DFT results

Q: What does DFT-HSE06 give for B20 ruthenium monosilicide (uniaxial strain ε = +0.5% along [110])?
A: The theoretical band gap is 0.73 eV.
Experimentally, unstrained RuSi (P213) has a band gap of 0.26 eV (electrical transport).

Q: What does DFT-HSE06 give for SnZrCl6 (space group R-3) (+1.6% uniaxial strain along [0001])?
A: The theoretical band gap is 3.25 eV.